double perovskite BYNO
functional: GGA-PBE
V/N: 15.4 Å^3/atom
measured: volume = 14.99 Å³/atom (diffraction)

Na$_2$PdTe$_2$ in Immm, No. 71
functional: HSE06 hybrid DFT
calculated band-gap energy: 0.32 eV

ZnFeTiO4 in Imma
functional: r²SCAN+U
highest magnetic moment on any atom: 3.44 μB
μ_0M_s: 0.00 T
min(E$_{non}$-FM) − E$_{FM}$: -17 meV per magnetic atom

CsCuHgS$_2$ in I$\bar{4}$m2, No. 119
functional: HSE06 hybrid DFT
calculated band-gap energy: 1.64 eV

Cu$_4$Ge$_2$Hf$_3$ in P$\bar{6}$2m, No. 189
functional: r2SCAN meta-GGA
mass density: 11.21 g/cm3
E$_{coh}$: 5.18 eV per atom
Fermi-level density of states: 0.322 per eV per atom

NbF5 in C2/m
functional: r2SCAN meta-GGA
formation energy from the elements: -3.32 eV per atom
measured: NbF5 (MoF5 type, C2/m): formation enthalpy = -3.133 eV/atom

Co$_2$Si$_3$Y$_3$ in Cmcm, No. 63, no spin
functional: r2SCAN meta-GGA
V/N: 18.1 Å^3/atom

NSbTi$_3$ in Pm$\bar{3}$m, No. 221
functional: r2SCAN meta-GGA
highest magnetic moment on any atom: 0.57 μB
μ_0M_s: 0.46 T
magnitude of the spin polarisation P at the Fermi energy: 7 %
min(E$_{non}$-FM) − E$_{FM}$: 22 meV per magnetic atom

In$_3$Sr$_5$ in I4/mcm, No. 140
functional: r²SCAN+rVV10
formation energy from the elements: -0.45 eV per atom

sodium thiophosphate in P$\bar{4}$3m, No. 215
functional: r²SCAN+rVV10
V/N: 38.5 Å^3/atom
measured: Na3PS4 (P-421c): volume = 21.44 Å³/atom (300 K, diffraction)

AuF$_7$V in P1, No. 1
functional: r²SCAN+U
min(E$_{non}$-FM) − E$_{FM}$: -20 meV per magnetic atom

Cs$_2$F$_4$LiNa in Amm2, No. 38
functional: r²SCAN0
formation energy from the elements: -2.94 eV per atom

LiO$_4$YZr in Pmc2$_1$, No. 26
functional: r2SCAN meta-GGA
formation energy from the elements: -3.26 eV per atom

Mn4Ir7Ge6 in Im-3m
functional: r2SCAN meta-GGA
remark: the magnetic order is undecided
total magnetic moment per atom: 1.09 μB per atom

MnW in Pm$\bar{3}$m, No. 221
functional: r2SCAN meta-GGA
formation energy from the elements: 0.27 eV per atom

strontium oxide in P6$_3$/mmc, No. 194
functional: HSE06 hybrid DFT
calculated direct gap E$_g$^dir: 4.54 eV
mass density: 5.10 g/cm3
energy above the lowest-energy combination of other phases: 94 meV/atom
measured: SrO (NaCl type, Fm-3m): smallest direct gap = 5.79 eV (single crystal, 2 K, direct gap at X point); SrO (rock salt, Fm-3m): density = 5.009 g/cm³ (298 K, X-ray density)